{"compound": "Ba2TiSnO6", "space_group": "No. 99", "system": "F_O (next to 2 Sn), 8.33% F-doped", "method": "GGA-PBEsol", "lattice constant a [Å]": 5.741, "lattice constant c [Å]": 4.247, "mean distance from the doped site to its 2 nearest neighbours [Å]": 2.215, "change in volume per atom [%]": 4.058}
{"compound": "CsBe2BO3F2", "space_group": "No. 155", "system": "N_O, 1 of 12 replaced", "method": "r²SCAN", "lattice constant a [Å]": 4.477, "lattice constant c [Å]": 21.34, "mean distance from the doped site to its nearest neighbour [Å]": 1.445, "change in volume per atom [%]": 0.535}
{"compound": "TaWO4", "space_group": "Cmmm", "method": "GGA-PBE", "lattice constant a [Å]": 7.064, "lattice constant b [Å]": 7.103, "lattice constant c [Å]": 2.788, "density [g/cm³]": 10.18, "mean distance to the nearest neighbour [Å]": 2.010, "shortest distance between two atoms [Å]": 1.990}
{"compound": "MgHgZn3S5", "space_group": "No. 8", "method": "GGA-PBEsol", "lattice constant a [Å]": 6.740, "lattice constant b [Å]": 3.891, "lattice constant c [Å]": 16.21}
{"compound": "HfVS4", "space_group": "No. 10", "method": "PBE+D3(BJ)", "lattice constant a [Å]": 5.582, "lattice constant b [Å]": 3.416, "lattice constant c [Å]": 5.934, "density [g/cm³]": 5.249, "mean distance to the nearest neighbour [Å]": 2.416, "β of the conventional cell [°]": 90.13}
{"compound": "MnVO4", "system": "thin (100)-oriented layer, ~10 Å slab cut parallel to the {110} planes of the tetragonal parent structure", "method": "GGA-PBE", "lattice constant a [Å]": 2.864, "lattice constant b [Å]": 6.438, "mean distance to the nearest neighbour [Å]": 1.851, "height between the outermost atoms [Å]": 8.848}
{"compound": "NbIrSi", "space_group": "No. 62", "method": "r²SCAN", "lattice constant a [Å]": 6.439, "lattice constant b [Å]": 3.790, "lattice constant c [Å]": 7.287, "density [g/cm³]": 11.70, "mean distance to the nearest neighbour [Å]": 2.495, "shortest distance between two atoms [Å]": 2.403, "experimental value": "a = 6.413, b = 3.795, c = 7.277 Å (diffraction, on the paper's own axes)"}
{"compound": "Sc2TiSiO7", "space_group": "No. 8", "method": "GGA-PBE", "lattice constant a [Å]": 6.465, "lattice constant b [Å]": 8.772, "lattice constant c [Å]": 5.002}
{"compound": "WMo3S7Te", "space_group": "No. 156", "system": "Sb_Mo (site 3 of 3), 1 of 9 replaced", "method": "PBE+D3(BJ)", "lattice constant a [Å]": 3.197, "lattice constant c [Å]": 25.01, "mean distance from the doped site to its 6 nearest neighbours [Å]": 2.821, "change in volume per atom [%]": 2.061}
{"compound": "In2GaAl2P5", "space_group": "No. 119", "method": "GGA-PBEsol", "lattice constant a [Å]": 3.973, "lattice constant c [Å]": 28.17}
{"compound": "PtSnSe", "space_group": "P213", "system": "As substituting for Sn, 1 in 8", "method": "GGA-PBE", "lattice constant a [Å]": 6.344, "mean distance from the doped site to its 4 nearest neighbours [Å]": 2.558, "change in volume per atom [%]": -1.039}
{"compound": "Mo2S3Te", "space_group": "No. 8", "method": "r2SCAN+D3(BJ)", "lattice constant a [Å]": 26.56, "lattice constant b [Å]": 3.257, "lattice constant c [Å]": 5.608, "density [g/cm³]": 5.812, "mean distance to the nearest neighbour [Å]": 2.451, "β of the conventional cell [°]": 101.7}
{"compound": "LiPSe2", "space_group": "No. 9", "system": "+2.4% biaxial strain in the (100) plane, indexed on the ordered cell", "method": "GGA-PBE", "lattice constant a [Å]": 12.27, "lattice constant b [Å]": 5.703, "lattice constant c [Å]": 5.667}
{"compound": "GdB3O6", "space_group": "No. 15", "system": "Y_Gd, 1 of 4 replaced", "method": "GGA-PBEsol", "lattice constant a [Å]": 9.628, "lattice constant b [Å]": 8.005, "lattice constant c [Å]": 6.190, "mean distance from the doped site to its 10 nearest neighbours [Å]": 2.487, "change in volume per atom [%]": -0.510}
{"compound": "Al4P2AsSb", "space_group": "No. 160", "system": "Se_Sb, 1 of 4 replaced", "method": "r²SCAN", "lattice constant a [Å]": 4.000, "lattice constant c [Å]": 39.43, "mean distance from the doped site to its 4 nearest neighbours [Å]": 2.550, "change in volume per atom [%]": -1.766}
{"compound": "ScInGa2O6", "space_group": "No. 146", "method": "GGA-PBEsol", "lattice constant a [Å]": 5.193, "lattice constant c [Å]": 14.04}
{"compound": "TlAlPAs", "space_group": "No. 25", "system": "Si_P, 1 of 8 replaced", "method": "GGA-PBE", "lattice constant a [Å]": 4.139, "lattice constant b [Å]": 4.186, "lattice constant c [Å]": 5.976, "mean distance from the doped site to its 4 nearest neighbours [Å]": 2.532, "change in volume per atom [%]": 0.445}
{"compound": "SbSBr", "space_group": "No. 62", "system": "Pb_Sb, 25% Pb-doped", "method": "PBE+D3(BJ)", "lattice constant a [Å]": 8.431, "lattice constant b [Å]": 3.887, "lattice constant c [Å]": 9.701, "mean distance from the doped site to its 5 nearest neighbours [Å]": 2.947, "change in volume per atom [%]": 1.682}
{"compound": "NbMoSe3Te", "space_group": "No. 156", "system": "S_Se (site 1 of 3), 1 of 12 replaced", "method": "r2SCAN+D3(BJ)", "lattice constant a [Å]": 3.421, "lattice constant c [Å]": 13.20, "mean distance from the doped site to its 3 nearest neighbours [Å]": 2.438, "change in volume per atom [%]": -0.633}
{"compound": "ScGaAlN3", "space_group": "Imm2", "method": "GGA-PBEsol", "lattice constant a [Å]": 3.001, "lattice constant b [Å]": 4.342, "lattice constant c [Å]": 8.954, "density [g/cm³]": 5.230, "mean distance to the nearest neighbour [Å]": 2.068, "mean distance from Ga to its 6 nearest neighbours [Å]": 2.136}
{"compound": "hexagonal Na3P", "space_group": "No. 194", "system": "Ge_P, 1 of 6 replaced", "method": "r²SCAN", "lattice constant a [Å]": 4.957, "lattice constant c [Å]": 8.896, "mean distance from the doped site to its 11 nearest neighbours [Å]": 3.125, "change in volume per atom [%]": 2.965}
{"compound": "Bi2O2Se", "space_group": "I4/mmm", "system": "F substituting for O, 1 in 10", "method": "GGA-PBEsol", "lattice constant a [Å]": 3.872, "lattice constant c [Å]": 12.31, "mean distance from the doped site to its 4 nearest neighbours [Å]": 2.468, "change in volume per atom [%]": 1.007}
{"compound": "Ca2CuO2Br2", "system": "Te_Br in a sheet, 1 of 8 replaced", "method": "GGA-PBEsol", "lattice constant a [Å]": 3.833, "height between the outermost atoms [Å]": 5.957, "mean distance from the doped site to its 5 nearest neighbours [Å]": 3.037, "change in area per atom [%]": 0.825}
{"compound": "Zr2TiPdSi4", "space_group": "No. 6", "system": "Ga_Si (site 2 of 4), 25% Ga-doped", "method": "r²SCAN", "remark": "doubtful", "lattice constant a [Å]": 5.076, "lattice constant c [Å]": 7.105}
{"compound": "Ga2TeS", "system": "sheet", "method": "GGA-PBEsol", "lattice constant a [Å]": 3.829, "mean distance to the nearest neighbour [Å]": 2.470, "height between the outermost atoms [Å]": 4.799, "mean distance from S to its 3 nearest neighbours [Å]": 2.418}
{"compound": "NaAuF4", "space_group": "No. 140", "method": "GGA-PBE", "lattice constant a [Å]": 5.798, "lattice constant c [Å]": 10.71, "experimental value": "a = 5.64, c = 10.49 Å (powder diffraction)"}
{"compound": "BaMnGe", "space_group": "No. 129", "system": "Ca_Ba, 12.5% Ca-doped", "method": "LDA", "lattice constant a [Å]": 3.943, "lattice constant c [Å]": 9.611, "mean distance from the doped site to its 4 nearest neighbours [Å]": 2.977, "change in volume per atom [%]": -3.910}
{"compound": "TiSe", "space_group": "No. 62", "system": "Sn_Ti, 12.5% Sn-doped", "method": "GGA-PBEsol", "lattice constant a [Å]": 6.610, "lattice constant b [Å]": 3.436, "lattice constant c [Å]": 6.263, "mean distance from the doped site to its 8 nearest neighbours [Å]": 2.857, "change in volume per atom [%]": 5.618}
{"compound": "4H-CdI2", "method": "r2SCAN+D3(BJ)", "lattice constant a [Å]": 4.257, "lattice constant c [Å]": 13.81, "density [g/cm³]": 5.609, "mean distance to the nearest neighbour [Å]": 3.000, "mean spacing of the layers [Å]": 6.907, "experimental value": "a = 4.25 Å (C27 type), density 5.67 g/cm³"}
{"compound": "rock-salt SnTe", "space_group": "No. 225", "method": "GGA-PBE", "lattice constant a [Å]": 6.396, "experimental value": "a = 6.28 Å (cubic)"}
{"compound": "zinc-blende InBi", "system": "Pb_In, 1 of 16 replaced", "method": "GGA-PBEsol", "lattice constant a [Å]": 6.725, "mean distance from the doped site to its 4 nearest neighbours [Å]": 3.017, "change in volume per atom [%]": 1.081}
{"compound": "ZrGeO4", "space_group": "I41/a", "method": "GGA-PBEsol", "lattice constant a [Å]": 4.872, "lattice constant c [Å]": 10.52, "density [g/cm³]": 6.058, "mean distance to the nearest neighbour [Å]": 1.849, "shortest distance between two atoms [Å]": 1.793, "experimental value": "a = 4.866, c = 10.55 Å (X-ray diffraction)"}